First-principles data

We ran PET-MAD-S 1.6 (machine-learned potential) on trigonal tellurium (P3121, no. 152) and found that its elastic modulus C44 is 22.63 GPa, its Poisson's ratio ν_H in the Hill approximation is 0.303, its polycrystalline longitudinal elastic wave velocity v_l is 2.214 km s⁻¹, its transverse elastic wave velocity in the polycrystal is 1.178 km s⁻¹ and its Debye temperature derived from elastic moduli is 118.1 K. Measurements on Te (P3121) find a C44 of 31.4 GPa (trigonal, adiabatic), a Poisson's ratio of 0.33 (hexagonal), a longitudinal speed of sound of 2610 m/s, a transverse speed of sound of 1.41 km/s (polycrystal, 98% dense, ultrasonic pulse-echo) and a Debye temperature of 153 K (low temperature limit). We ran HSE06@PBE on a free-standing 2D crystal of BiSb3Se4Te2 (in-plane strain: +0.8%, biaxial) and found that its electron affinity (EA) is 4.7 eV. When ordered Sn0.75Ge0.25S0.5Se1.5 (P-3m1, no. 164) is calculated with PET-OMat-S+D3(BJ) (machine-learned potential), the ΔE_f is -0.4 eV/atom. We ran PBE on SmCo6Sn6 intermetallic (P6/mmm, no. 191) and found that its atomic volume is 17 A^3/atom. We ran PBEsol on the scandium indium aluminum oxide ScInAl2O6 (R3, no. 146) (-3% (0001) biaxial strain, out-of-plane dimension fixed) (remark: doubtful) and found that its direction-averaged hole mass m_h (harmonic mean) is 2.019 m0. When the yttrium scandium gallium nitride Y3Sc2GaN6 (P3m1, no. 156) (-0.8% biaxial strain parallel to (11-20)) is calculated with MACE-MPA-0 (machine-learned potential), the elastic strain energy is 1.835 meV atom⁻¹ and the direction-averaged in-plane stress σ_ip (positive for tension) is -2.943 GPa. We ran PBEsol+D3 on NaCl-type rubidium iodide and found that its atomic volume is 48 A^3/atom. In experiments on it, the volume is 49.47 Å³/atom (diffraction). When strontium orthoplumbate (Sr2PbO4) (Pbam, no. 55) is calculated with PBEsol, the longest Pb–neighbour distance in the first coordination sphere is 2.297 Å. We ran PBE on a free-standing 2D crystal of GaSbTe3 (remark: doubtful) and found that its WF is 4.8 eV. We ran r²SCAN on ordered Hf0.5Zr0.25Ti0.25Si (Pm, no. 6) (-0.8% biaxial strain parallel to (010)) and found that its cell parameter a is 5.157 Å, its lattice parameter b is 3.762 Å, its c lattice constant is 6.776 Å, its theoretical density is 7.686 g/cm^3, its mean NN distance is 2.551 Å and its shortest Si nearest-neighbour distance is 2.428 Å. We ran PBEsol on Y6ScInN8 (R-3m) and found that its atomic volume is 14 A^3/atom. We ran PBEsol+D3 on the magnesium beryllium arsenide MgBe2As2 (P-3m1, no. 164) (at the lattice parameters of MgBe2P2) (remark: doubtful) and found that its Voigt–Reuss–Hill shear modulus is 56.16 GPa, its Hill Young's modulus E_H is 147.2 GPa, its elastic modulus C11 is 228.4 GPa, its elastic modulus C12 is 75.45 GPa, its elastic modulus C13 is 72.66 GPa and its elastic modulus C33 is 268.3 GPa. When LiYF2I2 (R3m) is calculated with PBE+D3(BJ) (remark: doubtful), the c lattice constant is 30.69 Å. We ran PBEsol on the lanthanum yttrium hafnium oxide LaYHf2O7 (Imma, no. 74) (+1% (100) biaxial strain, out-of-plane dimension fixed) and found that its mean NN distance is 2.128 Å, its shortest O nearest-neighbour distance is 2.062 Å and its longest O–neighbour distance in the first coordination sphere is 2.368 Å. We ran PBE on the mercury silicide HgSi4 (Ccce, no. 68) (at the lattice parameters of CuSi4) and found that its electronic DOS in a window of about ±0.4 eV centered on the Fermi energy is 0.392 states/eV per atom. When ordered Cd0.6Hg0.4S0.4Te0.6 (Cm, no. 8) (-3% biaxial strain parallel to (001)) is calculated with LDA, the cell parameter a is 22.01 Å, the lattice parameter b is 4.226 Å, the c lattice constant is 6.374 Å, the theoretical density is 6.894 g/cm^3, the mean NN distance is 2.595 Å and the shortest Hg nearest-neighbour distance is 2.531 Å.